Computed values

| crystal | space group | system | experimental value | functional | remark | top optical phonon [cm-1] |
|---|---|---|---|---|---|---|
| omega-phase Ti | - | - | - | EAM (force field) | without LO-TO splitting | 285 |
| Sr2PtH4 | I4/mmm | -1% biaxial strain in the (001) plane | - | r²SCAN | without LO-TO splitting | 2062 |
| Pb2SeTe | P4/nmm | +2.4% biaxial strain in the (001) plane | - | r²SCAN | without LO-TO splitting | 126 |
| CdZn₂Se₃ | #156 | at 1.5 GPa | - | Stillinger-Weber (force field) | without LO-TO splitting | 333 |
| Lu₂CN₂O₂ | #194 | - | - | GGA-PBEsol | without LO-TO splitting | 2210 |
| Mg2ZrRh4Ge | P4/mmm | - | - | GGA-PBEsol | without LO-TO splitting | 350 |
| MgAu6In | P-6m2 | - | - | PET-OMAD-S (machine-learned potential) | without LO-TO splitting | 217 |
| TeO2 | Fdd2 | +3% shear strain between [100] and [010] | TeO2 (P41212): highest zone-centre phonon 786 cm⁻¹ (at 85 K, by Raman scattering, on a single crystal) | GGA-PBEsol | doubtful: it relaxed to a cell whose proportions differ from the given one's by over 8%; without LO-TO splitting | 704 |
| NbVAu₂ | #123 | (110) biaxial strain, ε = +1.5% | - | optPBE-vdW | without LO-TO splitting | 186 |
| CuPt₄ | #87 | (001) biaxial strain, ε = +1.6% | - | HSE | without LO-TO splitting | 183 |
| MgLuNO | #51 | - | - | r²SCAN | without LO-TO splitting | 550 |
| NbMn₄Al | #216 | - | - | MACE-MPA-0 (machine-learned potential) | without LO-TO splitting | 262 |